Simulation summary

Crystal & Symmetry & System & Method & Result & measured \\
\hline
CoNi3Si8 & Pmmm & +3.6% uniaxial strain along [001] & DFT (PBEsol) & average volume per atom 13.0 Å³ per atom & - \\
alpha-quartz germanium dioxide & #152 & - & rigid-ion Morse (force field) & average volume per atom 16.6 Å³ per atom & volume = 13.54 Å³/atom (298 K, diffraction) \\
rock-salt SnTe & Fm-3m & -3% biaxial strain in the (001) plane & DFT (r2SCAN) & average volume per atom 30.4 Å³ per atom & unstrained SnTe (Fm-3m): volume = 31.45 Å³/atom (diffraction) \\
Ga₄Te₂SeS & #156 & - & PBE+D3(BJ) & c33 38.06 GPa; c44 9.83 GPa; isotropic Poisson ratio (VRH) 0.251 & - \\